DFT results

1. Rb2P2MnS6 (P21/c): HSE06 cell length a 6.211 Å, b-axis lattice constant 12.50 Å, lattice constant c 9.205 Å, D_calc 2.658 g/cm^3, avg. NN distance r_NN 2.332 Å, angle between the a and c axes of the conventional cell 122.9 deg; vs observed: a = 6.157, b = 12.308 Å (293 K, X-ray diffraction, on the paper's own axes)
2. Na6Ca3Ge3Se2Br16 (P1), far pair: HSE06 cell length a 7.538 Å, b-axis lattice constant 7.475 Å, lattice constant c 19.69 Å, minimum distance between the two selenium atoms 6.751 Å
3. Pd3In7 (Im-3m): r2SCAN cell length a 9.512 Å; vs observed: a = 9.432 Å (single crystal, single-crystal X-ray diffraction)
4. Ti4Ru3Cu (Pmmm), hafnium at the titanium position (Hf_Ti) (next to 4 Cu and 4 Ru), sublattice concentration 1/16: r2SCAN cell length a 3.077 Å, b-axis lattice constant 4.340 Å, lattice constant c 8.706 Å, average bond length at the dopant site (8 nearest neighbors) 2.725 Å, relative change in volume per atom 1.122 %
5. Ti4C2O (C2/m): r2SCAN cell length a 11.26 Å, b-axis lattice constant 3.018 Å, lattice constant c 5.234 Å, D_calc 4.849 g/cm^3, avg. NN distance r_NN 2.079 Å, angle between the a and c axes of the conventional cell 117.0 deg
6. Y3Sc4N7 (Imm2): r2SCAN cell length a 3.298 Å, b-axis lattice constant 4.698 Å, lattice constant c 23.17 Å
7. ZrTeS4, sheet: r2SCAN cell length a 3.742 Å, b-axis lattice constant 6.591 Å, thickness excluding van der Waals radii 2.943 Å
8. HfZrN2O (I4mm): r2SCAN cell length a 4.001 Å, lattice constant c 10.96 Å
9. Ta4Mo3 (R-3m): r2SCAN cell length a 4.560 Å, lattice constant c 19.70 Å
10. Ti4AuZnC2 (P-6m2), tin at the zinc position (Sn_Zn), sublattice concentration 1/4: r2SCAN cell length a 3.066 Å, lattice constant c 13.68 Å, average bond length at the dopant site (12 nearest neighbors) 2.992 Å, relative change in volume per atom 1.140 %
11. Sr2SeI2 (C2/m): HSE06+D3 cell length a 4.576 Å, lattice constant c 32.67 Å, D_calc 4.270 g/cm^3, avg. NN distance r_NN 3.204 Å, mean Se–neighbor distance (6 nearest neighbors) 3.174 Å
12. LiAgGa2S4 (I-42m): r2SCAN cell length a 5.270 Å, lattice constant c 11.84 Å
13. B2 RuAl (Pm-3m), Mo substituting for Ru, 1 in 16: r2SCAN cell length a 2.994 Å, relative change in volume per atom 1.197 %
14. Pd12CuSn3 (P4/mmm), gallium at the tin position (Ga_Sn) (site 1 of 2), sublattice concentration 1/6: r2SCAN cell length a 3.981 Å, lattice constant c 15.55 Å, average bond length at the dopant site (12 nearest neighbors) 2.786 Å, relative change in volume per atom -1.082 %
15. Ca3Zn2Si4 (C2/m): r2SCAN cell length a 11.18 Å, b-axis lattice constant 4.121 Å, lattice constant c 8.244 Å, D_calc 3.207 g/cm^3, avg. NN distance r_NN 2.622 Å, angle between the a and c axes of the conventional cell 97.67 deg
16. In5GaPSb5 (Cm), germanium at the indium position (Ge_In) (site 1 of 5), sublattice concentration 1/15: r2SCAN cell length a 14.88 Å, b-axis lattice constant 4.497 Å, lattice constant c 12.77 Å, average bond length at the dopant site (4 nearest neighbors) 2.736 Å, relative change in volume per atom -0.521 %
17. ZrNb2P (Cmcm): r2SCAN cell length a 3.538 Å, b-axis lattice constant 9.979 Å, lattice constant c 8.022 Å
18. Y6PdBi2 (P-62m): r2SCAN cell length a 8.454 Å, lattice constant c 4.157 Å, D_calc 6.826 g/cm^3, avg. NN distance r_NN 3.132 Å, shortest interatomic distance d_min 2.920 Å
19. Pd2InGa (P63/mmc), tin at the indium position (Sn_In), sublattice concentration 1/8: r2SCAN cell length a 4.188 Å, lattice constant c 9.020 Å, average bond length at the dopant site (14 nearest neighbors) 3.068 Å, relative change in volume per atom -0.068 %
20. RbIrPoO6 (P312): r2SCAN cell length a 5.429 Å, lattice constant c 6.293 Å, D_calc 6.024 g/cm^3, avg. NN distance r_NN 2.059 Å
21. Mg3Ga (Pmmn): r2SCAN cell length a 4.815 Å, b-axis lattice constant 6.059 Å, lattice constant c 5.518 Å
22. Y2CuAl3 (P3m1), nickel at the copper position (Ni_Cu), sublattice concentration 1/4: r2SCAN cell length a 4.430 Å, lattice constant c 7.257 Å, average bond length at the dopant site (10 nearest neighbors) 2.902 Å, relative change in volume per atom -0.329 %
23. ZnAl3 (C2/m), gallium at the zinc position (Ga_Zn), sublattice concentration 1/9: r2SCAN cell length a 4.886 Å, b-axis lattice constant 2.815 Å, lattice constant c 9.241 Å, average bond length at the dopant site (12 nearest neighbors) 2.814 Å, relative change in volume per atom 0.371 %
24. Y3Sc2Al2N7 (C2/m), sulfur at the nitrogen position (S_N) (next to 3 Al and 3 Y), sublattice concentration 1/21: PBEsol cell length a 5.624 Å, b-axis lattice constant 3.234 Å, lattice constant c 18.51 Å, average bond length at the dopant site (6 nearest neighbors) 2.523 Å, relative change in volume per atom 2.535 %